DFT results

## BeCo<sub>3</sub>Si<sub>4</sub> (R-3m, No. 166)
PBEsol results
bulk modulus: 197 GPa

## Ca3Ta2Nb4O12 (Pmm2)
r²SCAN results
bulk modulus: 169 GPa

## Ga<sub>2</sub>CdSiN<sub>4</sub> (Pmn2<sub>1</sub>, No. 31)
r2SCAN+rVV10 results
bulk modulus: 197 GPa

## Li3MgPd4Be16 (P-43m)
r²SCAN results
bulk modulus: 121 GPa

## ScFeBi<sub>2</sub>O<sub>6</sub> (P2<sub>1</sub>, No. 4)
r²SCAN results
bulk modulus: 87 GPa

## Mg<sub>2</sub>Li<sub>3</sub>Si<sub>5</sub> (P4/mmm, No. 123)
r²SCAN results
bulk modulus: 58 GPa

## Ta4CN (P-3m1)
r²SCAN results
bulk modulus: 281 GPa

## cubic iron trifluoride (Pm-3m, No. 221)
r2SCAN+U results
bulk modulus: 115 GPa
observed: FeF3 (R-3c): bulk modulus = 14 GPa (time-of-flight neutron powder diffraction to 8.28 GPa)